DFT results

Crystal; Symmetry; Case; Theory; Result; experiment
Ca; Im-3m, cubic; -; SCAN; cell volume per atom 43.2 Å³ per atom; Ca (Fm-3m): volume 43.63 Å³/atom (299 K, diffraction)
BiIn2Sb; P4mm, tetragonal; +2.25% uniaxial strain along [100]; PBE+D3(BJ); "lattice parameter c 4.757 Å; crystal density 8.161 g/cm^3; avg. NN distance rNN 3.055 Å; shortest Sb–X distance (X in the first shell) 3.037 Å; longest Sb–neighbour distance in the first coordination sphere 3.052 Å; avg. transverse strain εT -0.862 %"; -